monoclinic BeBaSiO₂F₄ (P2₁/m, No. 11); DFT (r2SCAN); net magnetic moment μ: 0.00 μ_B/atom
B2 ReTi, (111) slab; DFT-PBEsol; γ_surf: 3.22 J/m^2
LaThNiCuSi2 (P3m1); DFT (r2SCAN); bulk modulus B: 103 GPa
rhombohedral Mn₃Y₂Te₃O₁₈ (R32, No. 155); hybrid DFT (HSE06); calculated band gap with SOC: 4.08 eV
monoclinic WHgO₄ (C2/c, No. 15); r2SCAN+rVV10; modulus of rigidity (G): 38 GPa; Young modulus: 101 GPa
orthorhombic WTi₃C₄ (Cmmm, No. 65); DFT (r2SCAN); calculated band-gap energy: 0.00 eV
rhombohedral Ni₆Co₁₄Fe₃B₆ (R3̄m, No. 166); DFT (r2SCAN); formation energy from the elements: -0.15 eV per atom
PdHg2 (Cmmm); r2SCAN+rVV10; formation energy from the elements: -0.14 eV per atom
monoclinic PaCu₂CsSe₄ (P2/m, No. 10); DFT (r2SCAN); net magnetic moment μ: 0.00 μ_B/atom
tetragonal ordered ZrGe₀.₅Si₀.₅Se (P4̄m2, No. 115), temperature: 1200; PET-MAD corrected by r2SCAN, by classical dynamics; linear thermal expansivity α averaged over 300–1200 K in molecular dynamics with a DFT-corrected ML force field: 12.1 ×10⁻⁶ K⁻¹
triclinic Ni₃Na₂O₇ (P1̄, No. 2); DFT-PBEsol; mass density: 4.26 g/cm^3; energy relative to competing phases: -11 meV atom⁻¹
monoclinic RhScO₃ (P2₁/c, No. 14); DFT (r2SCAN); mass density: 6.07 g/cm^3; energy relative to competing phases: 86 meV atom⁻¹; cohesive energy of the solid: 5.89 eV per atom
cubic NiMgLi₂ (F4̄3m, No. 216), (100) slab, NSP calculation; DFT (r2SCAN); γ_surf: 0.86 J/m^2
monoclinic Hg₂CaO₂ (C2/m, No. 12); DFT (r2SCAN); V/N: 18.8 Å^3/atom
tetragonal MgSr₂O₂F₂ (I4/mmm, No. 139); DFT (r2SCAN); V/N: 14.8 Å^3/atom
monoclinic Gd₃K₃O₅NH (C2/m, No. 12); hybrid DFT (HSE06); formation energy from the elements: -2.25 eV per atom
monoclinic Pt₁₇PdS₃₆ (P2/m, No. 10); HSE06+D3; V/N: 17.1 Å^3/atom
rhombohedral HfTe₈ (R3̄, No. 148); r2SCAN+rVV10; modulus of rigidity (G): 17 GPa; Young modulus: 42 GPa
tetragonal VLaO₄ (I4₁/a, No. 88); DFT (r2SCAN); bulk modulus B: 135 GPa [lab value: VLaO4 (P21/c): bulk modulus = 106 GPa (equation of state)]
orthorhombic Si₃C₂ (Pnna, No. 52); DFT (r2SCAN); bulk modulus B: 176 GPa
MgZnWO5 (C2/m); derived from HSE06, and from the study of self-trapping (r2SCAN, with the carrier's self-interaction removed), with any spin-orbit correction; calculated band gap (including any spin-orbit correction) minus the self-trapped electron level depth: 2.70 eV
rhombohedral TlFeCO₆Se (R3̄, No. 148), (011̄8) slab; r2SCAN+U+rVV10; γ_surf: 0.42 J/m^2
monoclinic Sn₅Ga₁₉AuO₄₀ (Cm, No. 8); r2SCANh; formation energy from the elements: -1.94 eV per atom
monoclinic ZnCu₃Ni₁₂V₄ (P2₁/m, No. 11); DFT (r2SCAN); formation energy from the elements: -0.17 eV per atom